Computed values

crystal  symmetry  case  method  volume [Å³ per atom]  measured
HgMn3Se3Te  P3m1  spins ferromagnetic  r2SCAN+rVV10  27.6  -
BaHfSe₃ (barium hafnium selenide)  I4/mcm  -  PET-MAD-S 1.6 (machine-learned potential)  27.9  -
trüstedtite (Ni₃Se₄)  -  biaxially strained by +0.5% in the (001) plane  GGA-PBEsol  17.1  unstrained Ni3Se4 (C2/m): volume = 16.79 Å³/atom (diffraction)
ScInPbCl6  P312  +1.5% uniaxial strain along [0001]  HSE  33.4  -
CuWS4  P2/c  -  r2SCAN+SOC  18.4  -
Cu₂NbVO₆ (copper niobium vanadium oxide)  R3  uniaxially strained by -4.5% along [0001]  SevenNet-l3i5+D3(BJ) (machine-learned potential)  10.4  -
intermetallic TiMnPtAl  F4̄3m  -  GGA-PBEsol  13.4  -
BiS₃Sb₂ScTe₃  Pm  -  rev-vdW-DF2  28.6  -